DFT results

| formula | space group | method | ΔEf [eV atom⁻¹] | measured |
|---|---|---|---|---|
| Al3 Mo1 Ru4 | Im3̄m | r2SCAN | -0.59 | - |
| Ba1 O6 Ta2 | Pbam | HSEsol | -3.19 | - |
| B3 Hf1 Nb1 | Cmcm | r2SCAN | -0.97 | - |
| Ga2 Mg4 Nd1 | Cmmm | r2SCAN | -0.35 | - |
| ZrTiN2 | R-3m | r2SCAN | -1.89 | - |
| K1 O2 | Immm | r2SCAN | -0.95 | K1 O2 (tetragonal, I4/mmm): formation enthalpy = -284.5 kJ/mol (298 K) |
| Hf2Ti3Ge4 | Pnma | r2SCAN | -0.82 | - |
| altaite (PbTe) | - | HSE06 | -0.47 | formation enthalpy = -70.6 kJ/mol, or -0.366 eV per atom (at 298 K) |
| Cd1 Hg7 S16 Sr8 | P1̄ | HSEsol | -1.28 | - |
| PbTe7S8O32 | P1 | HSE06 | -0.95 | - |
| Be1 S4 Zn3 | R3m | r2SCAN+rVV10 | -1.00 | - |
| MgZn7(O2)8 | R-3 | r2SCANh | -1.02 | - |
| LaZn8Ti7F48 | R-3 | r2SCAN0 | -3.35 | - |
| Cd2 Cs2 S1 Te2 | C2/m | r2SCAN+rVV10 | -1.01 | - |
| Ba8 C8 F16 O24 Pt1 Zn7 | Pm | r2SCAN | -2.49 | - |
| Ba8 O48 Pt7 Te8 Zr1 | P312 | r2SCANh | -1.68 | - |